Computed values

- BiMoN3 (Pmc21, No. 26): HSE calculated energy gap 1.6 eV
- BaCu2BP (I4mm), on the lattice of BaIr2BP: HISS DOS within ~0.2 eV of EF 0.323 states/eV per atom
- CaZnAsF (P4/nmm, No. 129): HSE calculated energy gap 2.0 eV
- B2 CoGa: GGA-PBEsol (remark: without LO-TO splitting) highest optical phonon frequency at Γ 243 cm-1
- ordered V2Se0.25S0.75 (I4mm, No. 107): vdW-DF3-opt1 atomic volume 14 Å³/atom
- SnBi4Se7 (P-3m1, No. 164): r2SCAN+rVV10 atomic volume 29 Å³/atom
- KIn3Br4 (Cmmm, No. 65): DFT-LDA (remark: doubtful: it includes the strain energy of another functional's geometry) formation energy per atom -1.0 eV/atom
- TiVZn4 (P4/mmm, No. 123): HSE calculated energy gap 0.0 eV
- LaAgOSe (P4/nmm, No. 129), -2% uniaxial strain along [001]: MACE-MPA-0 (machine-learned potential) atomic volume 20 Å³/atom
- PdNiGe (P4/nmm, No. 129): DFT-LDA atomic volume 13 Å³/atom
- CsCuSe (Cmcm, No. 63), -2.4% uniaxial strain along [100]: r²SCAN calculated Eg (direct) 1.817 eV
- cadmium stannate (Pbam, No. 55), +2.4% biaxial strain in the (100) plane, other dimensions held: HSE calculated energy gap 1.9 eV
- EuIrCuZn (R3m, No. 160): GGA-PBEsol DOS within ~0.2 eV of EF 2.125 states/eV per atom, mean Fermi speed 0.983 10⁵ m/s, spin polarization near EF 80.65 %, Voigt–Reuss–Hill shear modulus 34.69 GPa, VRH-averaged elastic modulus E 89.59 GPa, elastic tensor component C11 165.9 GPa
- α-tin, +1% biaxial strain in the (110) plane: GGA-PBEsol (remark: without LO-TO splitting) highest optical phonon frequency at Γ 181 cm-1 [expt.: Sn (diamond cubic (alpha-Sn), Fd-3m): highest zone-centre phonon = 198 cm⁻¹ (film, 300 K, Raman spectroscopy)]
- BaMoF6 (R-3): PET-OMat-S (machine-learned potential) (remark: doubtful) Voigt–Reuss–Hill shear modulus 13.59 GPa, VRH-averaged elastic modulus E 36.69 GPa, elastic tensor component C11 60.20 GPa, elastic tensor component C12 23.89 GPa, elastic tensor component C13 38.26 GPa, elastic tensor component C33 46.30 GPa
- NiCuAl2 (P3m1): HSE atomic volume 13 Å³/atom